DFT results

Calculations on TiV (No. 166) with MEAM (force field) yield a Debye temperature (elastic) of 296.5 K. Experiment gives TiV (alloy, Im-3m) a Debye temperature of 262 K (calorimetric, low-temperature specific heat).